Si2GeSn (P3m1) was studied in PET-OMAD-S (machine-learned potential) (remark: without LO-TO splitting), where its highest-frequency Γ mode without LO–TO splitting equals 435 cm-1.
Within MS2, Co₂SrAs₂ (I4/mmm, no. 139) is found to have a magnetic moment of 0.24 μB per atom.
MnCoNi2 (C2/m) was studied in LAK, where its magnetic moment equals 1.61 μB per atom.
Within PET-MAD-S 1.6 (machine-learned potential), Cu2InGaTe4 (I-4) is found to have an atomic volume of 28.8 Å³/atom.
Within LAK, Ti₂WHf₃N₆ (C2/m, no. 12) (remark: doubtful: it includes the strain energy of another functional's geometry) is found to have a ΔEf of -1.47 eV atom⁻¹.
Sn₂CTe₂ (I4/mmm, no. 139) was studied in rev-vdW-DF2, where its volumetric mass density equals 7.223 g/cm³, its average distance from each atom to its closest neighbor equals 2.583 Å, its length of lattice vector a equals 5.063 Å, its length of lattice vector c equals 9.053 Å and its mean Sn-site bond distance (CN = 2) equals 2.531 Å.
molybdenum was studied in rev-vdW-DF2, where its computed electronic band gap equals 0.00 eV. In experiments on it, the band gap is 0 eV (a metal, no gap).
AgH4GaO4 (P2/m) (at 3 GPa) was studied in PBE+D3(BJ), where its hole effective mass (harmonic mean over directions) equals 2.250 m0.
MoWS₄ (Pm, no. 6) was studied in r²SCAN+rVV10 (remark: doubtful: it includes the strain energy of another functional's geometry), where its ΔEf equals -0.83 eV atom⁻¹.
Within DFT-PBE, rhombohedral barium titanate (R3m, no. 160) (+3% biaxial strain in the (0001) plane) (remark: doubtful: the result may have an error that comes from the set-up or the analysis) is found to have a hole effective mass (harmonic mean over directions) of 1.411 m0.
rock-salt TaC (Fm-3m) was studied in DFT (r2SCAN), where its atomic volume equals 11.1 Å³/atom. Experimentally, TaC (Fm-3m) has a volume of 11.04 Å³/atom (diffraction).
Within DFT (r2SCAN), aluminum nitride (F4̄3m, no. 216) (-0.75% uniaxial strain along [111]) is found to have a strain energy of 0.869 meV atom⁻¹ and a stress along the uniaxial loading direction (positive for tension) of -3.420 GPa.